Simulation summary

With r2SCAN+rVV10, we obtain for trigonal MoVTe4 (P-3m1) ((0001)-plane biaxial strain: +2%) a density of states within about 0.4 eV of the Fermi energy of 0.237 states/eV per atom, a degree of spin polarisation around EF of 43.08 %, a largest on-site spin moment of 1.299 Bohr magnetons, an E_strain of 8.525 meV per atom and a mean biaxial stress (tension positive) of 2.380 GPa. Calculations on B2 VRu (Pm-3m) (at 16 GPa) with MS-PBEl yield a volume per atom of 12.6 Å3/atom. Measurements on VRu (Pm-3m) at ambient pressure find a volume of 13.50 Å³/atom (diffraction). Calculations on tetragonal In8As7Sb (I-42m) with MACE-MPA-0 (machine-learned potential) yield a volume per atom of 30.5 Å3/atom. With DFT (PBEsol), we obtain for trigonal PtTl2F6 (P-3m1) a computed bandgap of 2.26 eV. With DFT (PBEsol), we obtain for Ca2MgS3 (P-3m1) a hole effective mass (harmonic mean over directions) of 0.502 m₀, a Voigt–Reuss–Hill shear modulus of 42.61 GPa, an isotropic Young's modulus in the Voigt–Reuss–Hill (VRH) scheme of 105.3 GPa, a second-order elastic constant C11 of 119.4 GPa and a second-order elastic constant C12 of 38.51 GPa. Calculations on tetragonal LaIrFeB2 (I-4m2) with MACE-MPA-0 (machine-learned potential) yield a bulk modulus B0 of 108 GPa. With r2SCAN meta-GGA, we obtain for CuAgSb2Se4 (Pmn21) a hole effective mass (harmonic mean over directions) of 0.771 m₀. Calculations on LiHg2InS4 (Pmn21) with r2SCAN meta-GGA yield a formation energy from the elements of -0.69 eV/atom.